DFT results

We ran G0W0 from r2SCAN on MgTi$_{2}$Rh$_{2}$Sn$_{2}$ [I-42d] (gap: G0W0, wavelength: 589, thickness: 30) and found that its theoretical G₀W₀ quasiparticle gap to which the spectrum is aligned is 1.01 eV. When Mg3SnI6Cl2 [P-3m1] is calculated with G0W0 from r2SCAN, the theoretical G₀W₀ quasiparticle gap to which the spectrum is aligned is 3.84 eV and the theoretical E$_{g}$ (G0W0) is 3.84 eV. We ran G0W0 from r2SCAN on K$_{2}$CdGe$_{2}$F$_{12}$ [P-4] (gap: G0W0, wavelength: 193, thickness: 500) and found that its theoretical G₀W₀ quasiparticle gap to which the spectrum is aligned is 10.13 eV. When TeBr$_{2}$Cl$_{2}$ [P2/c] (gap: G0W0, wavelength: 589, thickness: 500) is calculated with G0W0 from r2SCAN, the theoretical G₀W₀ quasiparticle gap to which the spectrum is aligned is 3.86 eV. We ran G0W0 from r2SCAN on thortveitite-type dicalcium diarsenate and found that its theoretical G₀W₀ quasiparticle gap to which the spectrum is aligned is 6.98 eV and its theoretical E$_{g}$ (G0W0) is 6.98 eV. When LiTaMoO$_{6}$ [P2$_{1}$/c] (gap: G0W0, wavelength: 285, thickness: 500) is calculated with G0W0 from r2SCAN, the theoretical G₀W₀ quasiparticle gap to which the spectrum is aligned is 3.65 eV and the theoretical E$_{g}$ (G0W0) is 3.65 eV. We ran G0W0 from r2SCAN on Cs$_{2}$SCl$_{5}$ [P4/mmm] (gap: G0W0, wavelength: 589, thickness: 500) and found that its theoretical G₀W₀ quasiparticle gap to which the spectrum is aligned is 2.46 eV. We ran G0W0 from r2SCAN on Cs2Sn2O3 [I4/mmm] (gap: G0W0, wavelength: 589, thickness: 500) and found that its theoretical G₀W₀ quasiparticle gap to which the spectrum is aligned is 3.34 eV. When Ba$_{2}$TiSnO$_{6}$ [Amm2] is calculated with G0W0 from r2SCAN, the theoretical G₀W₀ quasiparticle gap to which the spectrum is aligned is 4.14 eV and the theoretical E$_{g}$ (G0W0) is 4.14 eV. We ran G0W0 from r2SCAN on claudetite II (As2O3) [P21/c] and found that its theoretical G₀W₀ quasiparticle gap to which the spectrum is aligned is 6.22 eV and its theoretical E$_{g}$ (G0W0) is 6.22 eV. Experimentally, it has a band gap of 4.0 eV (monoclinic). When ZnSc2Se4 [Pnma] (gap: G0W0, wavelength: 589, thickness: 500) is calculated with G0W0 from r2SCAN, the theoretical G₀W₀ quasiparticle gap to which the spectrum is aligned is 2.58 eV. When ZnSc2Se4 (Fd-3m) is measured, the band gap is 1.33 eV (powder, band-to-band photoluminescence peak).